{"formula": "AuGa", "sg": "No. 62", "case": "Ni substituting for Au, 1/16 substitution", "xc": "HSE12", "density of states within about 0.4 eV of the Fermi energy [states/eV per atom]": 0.204}
{"formula": "HgP2", "sg": "Pna21", "case": "(100) surface, 9.8 Å film", "xc": "r2SCAN", "ionisation energy [eV]": 4.95}
{"formula": "CsCl-type CoSi", "case": "Pd substituting for Co, 1/16 substitution", "xc": "r2SCAN", "remark": "doubtful", "total spin moment per cell [μ_B]": 12.86}
{"formula": "MgZnSe2", "sg": "Pna21", "case": "(010) surface, 8.2 Å film", "xc": "HSE06", "calculated VBM–CBM gap [eV]": 3.48}
{"formula": "α-Cu₃O₈V₂", "sg": "No. 2", "case": "Br substituting for O (site 2 of 4), 1/16 substitution", "measured": "undoped Cu3O8V2 (P-1): band gap 2.18 eV (powder, diffuse reflectance)", "xc": "B3LYP", "remark": "doubtful", "calculated maximum gap around the Fermi energy [eV]": 1.187}
{"formula": "In₅Sr", "sg": "No. 191", "xc": "r2SCAN", "cell parameter a [Å]": 5.206, "unit-cell edge length c [Å]": 7.092}
{"formula": "D019 Fe₃Ga", "measured": "Fe3Ga (Fm-3m): ordered moment 2.5 μB (for Fe)", "xc": "r2SCAN", "total spin moment per cell [μ_B]": 43.04, "max. atomic spin moment m_s [μ_B]": 2.494}
{"formula": "CTaTi₃", "sg": "No. 12", "case": "neutral vacant C site, periodic cell with 30 atoms", "xc": "HSE06", "density of states within about 0.4 eV of the Fermi energy [states/eV per atom]": 0.683}
{"formula": "Mg₂PtSn", "sg": "No. 194", "case": "(112̄0) face, 11.5 Å thin film", "xc": "rMS-RPBEl", "WF [eV]": 4.00}
{"formula": "TiTaW2", "sg": "F-43m", "case": "(110) surface, 11.2 Å film", "xc": "r2SCAN", "surface formation energy [J/m²]": 2.73}
{"formula": "Cu₅Mg₄Zn", "sg": "No. 123", "case": "neutral Mg-on-Zn antisite, periodic cell with 40 atoms", "xc": "r2SCAN+D3(BJ)-ATM", "density of states within about 0.4 eV of the Fermi energy [states/eV per atom]": 0.273}
{"formula": "S₈Sn₃V", "sg": "No. 166", "case": "Sb substituting for S (next to 3 Sn), 1/16 substitution", "xc": "HSE06", "remark": "doubtful", "total spin moment per cell [μ_B]": 0.232, "max. atomic spin moment m_s [μ_B]": 1.624}
{"formula": "FeMnSi", "sg": "No. 189", "case": "(101̄0) face, 16.4 Å thin film", "xc": "HSE06", "calculated VBM–CBM gap [eV]": 0.00}
{"formula": "antifluorite Rb2O", "sg": "Fm-3m", "case": "(110) surface, 4.7 Å film", "xc": "HISS", "ionisation energy [eV]": 2.81}
{"formula": "Al₅IrTi", "sg": "No. 123", "case": "Ag substituting for Ir, 1/4 substitution", "xc": "HSE06", "density of states within about 0.4 eV of the Fermi energy [states/eV per atom]": 0.348}
{"formula": "CeH₂O₆P₂", "sg": "No. 164", "measured": "volume 14.28 Å³/atom (293 K, diffraction)", "xc": "rVV10", "cell volume per atom [Å^3/atom]": 14.0}
{"formula": "AlBBaF₂O₃", "sg": "No. 176", "measured": "AlBBaF2O3 (P-62c): optical gap 7.52 eV (UV absorption edge)", "xc": "r2SCAN", "calculated maximum gap around the Fermi energy [eV]": 7.205, "calculated energy gap between occupied and unoccupied states [eV]": 7.205}
{"formula": "S₅TeZn₆", "sg": "No. 146", "case": "Se substituting for S (site 3 of 3), 1/20 substitution", "xc": "AK13", "calculated maximum gap around the Fermi energy [eV]": 3.007, "calculated energy gap between occupied and unoccupied states [eV]": 3.007}
{"formula": "Cd₅S₄Se", "sg": "No. 82", "case": "(1 0 0) face, 18.6 Å thin film", "xc": "r2SCAN", "ionisation energy [eV]": 6.03}
{"formula": "Na₄Se₄Sn", "sg": "No. 114", "xc": "HSE06", "calculated direct gap E_g,dir [eV]": 2.497}
{"formula": "AlMoNiTa", "sg": "No. 216", "case": "(1 1 0) face, 10.8 Å thin film", "xc": "PBEsol", "surface formation energy [J/m²]": 2.33}
{"formula": "W", "sg": "Pm-3n", "case": "Cd substituting for W (14-fold site), 1 in 32", "xc": "r2SCAN+SOC", "remark": "doubtful: it includes the strain energy of another functional's geometry", "substitutional energy [eV]": 2.77}
{"formula": "CaMgS2", "sg": "Cmcm", "case": "(001) surface, 10.9 Å film", "xc": "PBEsol+D3(BJ)", "ionisation energy [eV]": 5.20}
{"formula": "MoP2", "sg": "Cmc21", "case": "(100) surface, 7.8 Å film", "xc": "PBEsol", "density of states within about 0.2 eV of the Fermi energy [states/eV per atom]": 0.752}
{"formula": "Ca₄HgMnO₆", "sg": "No. 12", "xc": "r2SCAN+rVV10", "CBM effective mass [m_e]": 0.57}
{"formula": "MgGa4O7", "sg": "C2/c", "case": "Na substituting for Mg, 1 in 4", "xc": "r2SCAN", "cell parameter a [Å]": 12.63, "b lattice parameter [Å]": 8.966, "unit-cell edge length c [Å]": 5.503, "⟨d_NN⟩ (dopant site, 5-fold coordination) [Å]": 2.212, "relative change in volume per atom [%]": 2.048}
{"formula": "Ca₂Ge₃Pd₆", "sg": "No. 157", "case": "neutral Pd-on-Ge antisite, 33-site supercell, all Δμ = 0 relative to the elemental phases", "xc": "PET-MAD-S 1.6 (machine-learned potential)", "formation enthalpy [eV]": 1.24}
{"formula": "AuCoF6", "sg": "P-1", "case": "sheet, 1 layer", "xc": "PBEsol+SOC", "ionisation energy [eV]": 7.98}
{"formula": "Nb₂PdTe₆", "sg": "No. 12", "case": "free-standing 2D crystal, 1L", "xc": "HSE06+D3(BJ)", "calculated VBM–CBM gap [eV]": 0.00}
{"formula": "Mo₂N₃Ti₂", "sg": "No. 139", "xc": "PBEsol", "density of states within about 0.2 eV of the Fermi energy [states/eV per atom]": 0.385, "G_H [GPa]": 181.2, "isotropic Young's modulus in the Voigt–Reuss–Hill (VRH) scheme [GPa]": 454.2, "elastic stiffness coefficient c11 [GPa]": 666.5, "elastic stiffness coefficient c12 [GPa]": 101.6, "elastic stiffness coefficient c13 [GPa]": 138.7}
{"formula": "La3YPt8", "sg": "Cm", "case": "Ag substituting for Pt (site 1 of 4), 1 in 24", "xc": "HSE06", "substitutional energy [eV]": 1.73}
{"formula": "Cu3Au-type InPt₃", "case": "As substituting for In, 1/8 substitution", "xc": "HSE06", "substitutional energy [eV]": 1.37}